double perovskite Ba2MgWO6 in Fm-3m | MACE-MPA-0 (machine-learned potential) | atomic volume: 13.9 Å³/atom; vs measured: volume 13.35 Å³/atom (diffraction)
Mo2 Ta1 in #139 | PET-OMAD-S (machine-learned potential) | C44: 72.00 GPa | VRH Poisson's ratio: 0.341 | longitudinal wave speed c_L in a polycrystal: 5.183 km/s | S-wave velocity of the polycrystalline material: 2.548 km/s | Θ_D (elastic): 338.0 K